Simulation summary

HfSnO3 in No. 160 by DFT-PBEsol => hole effective mass mh* harmonically averaged over directions 0.908 m0, Hill shear modulus 54.09 GPa, E_Hill 142.3 GPa, C11 243.6 GPa, C12 123.1 GPa
ZrBaS3 in No. 12 by M11-L => hole effective mass mh* harmonically averaged over directions 0.614 m0
La2YScO6 in R3 by DFT-PBEsol => hole effective mass mh* harmonically averaged over directions 1.508 m0, Hill shear modulus 47.49 GPa, E_Hill 127.0 GPa, highest Γ-point phonon frequency of the simulation cell 569.4 cm⁻¹, formation energy referenced to the R-3 phases of LaScO3 and LaYO3 5.912 meV per atom, Poisson's ratio (Voigt–Reuss–Hill average) 0.338
SrCu2GeS3Se in P1 by DFT-PBEsol => hole effective mass mh* harmonically averaged over directions 1.173 m0, Hill shear modulus 18.95 GPa, E_Hill 49.44 GPa, highest Γ-point phonon frequency of the simulation cell 391.8 cm⁻¹, Poisson's ratio (Voigt–Reuss–Hill average) 0.305, isotropic aggregate VP 3.842 km s⁻¹
PbSrSe2 in No. 166 by DFT (LDA) => hole effective mass mh* harmonically averaged over directions 0.338 m0
Pb4SSe2Te in No. 160 by DFT (r2SCAN) (remark: doubtful) => hole effective mass mh* harmonically averaged over directions 0.140 m0
Au2SiS3 in No. 9 by DFT (r2SCAN) => hole effective mass mh* harmonically averaged over directions 0.698 m0
Ca6SeS5 in No. 12 by DFT-PBEsol => hole effective mass mh* harmonically averaged over directions 0.458 m0, Hill shear modulus 40.61 GPa, E_Hill 99.32 GPa, highest Γ-point phonon frequency of the simulation cell 274.1 cm⁻¹, Poisson's ratio (Voigt–Reuss–Hill average) 0.223, isotropic aggregate VP 6.257 km s⁻¹
Cu2MnGeS4 in I-4 by DFT (r2SCAN) => hole effective mass mh* harmonically averaged over directions 0.675 m0, highest Γ-point phonon frequency of the simulation cell 383.3 cm⁻¹, highest spin magnetic moment among all atomic sites 4.261 μ_B; vs expt.: Cu2MnGeS4 (Pmn21): ordered moment = 4.3 μB (for Mn, neutron diffraction)
Li4TeSeS4 in No. 12 by optB88-vdW => hole effective mass mh* harmonically averaged over directions 0.688 m0
Cd2SnGeP4 in I-4 by DFT (r2SCAN) => hole effective mass mh* harmonically averaged over directions 0.186 m0
Ag2KPO3S in No. 8 by r2SCAN+D3(BJ) => hole effective mass mh* harmonically averaged over directions 1.574 m0
TlAsTe2 in R3m by LMBJ => hole effective mass mh* harmonically averaged over directions 0.262 m0
AgKF2 in No. 194 by r2SCAN+D4 => hole effective mass mh* harmonically averaged over directions 5.630 m0
CaInAlCl4F2 in C2 by DFT (r2SCAN) (remark: doubtful) => hole effective mass mh* harmonically averaged over directions 3.400 m0
AsTeCl in No. 186 by rev-vdW-DF2 => hole effective mass mh* harmonically averaged over directions 0.680 m0, Hill shear modulus 17.98 GPa, E_Hill 44.91 GPa, C11 71.63 GPa, C12 22.43 GPa
AgNa3F3Br in No. 221 by hybrid DFT (HSE06) (remark: doubtful) => hole effective mass mh* harmonically averaged over directions 1.447 m0
Al4In3P6As in No. 160 by HLE16 => hole effective mass mh* harmonically averaged over directions 0.411 m0
VKBr6 in No. 216 by DFT (r2SCAN) (remark: doubtful) => hole effective mass mh* harmonically averaged over directions 1.181 m0
RbAgZnS2 in C2/c by DFT-PBEsol => hole effective mass mh* harmonically averaged over directions 0.371 m0, Hill shear modulus 12.82 GPa, E_Hill 35.18 GPa, Poisson's ratio (Voigt–Reuss–Hill average) 0.372, isotropic aggregate VP 3.682 km s⁻¹
In2LiNaTe4 in No. 82 by DFT (LDA) => hole effective mass mh* harmonically averaged over directions 0.378 m0
SnNaP in No. 160 by DFT (r2SCAN) => hole effective mass mh* harmonically averaged over directions 0.499 m0
Pd3Ti2ZrSi3 in No. 156 by DFT-PBEsol => hole effective mass mh* harmonically averaged over directions 0.823 m0, Hill shear modulus 61.28 GPa, E_Hill 162.6 GPa, C11 252.2 GPa, C12 113.9 GPa
Sr3Lu4O9 in R3 by DFT (r2SCAN) => hole effective mass mh* harmonically averaged over directions 1.310 m0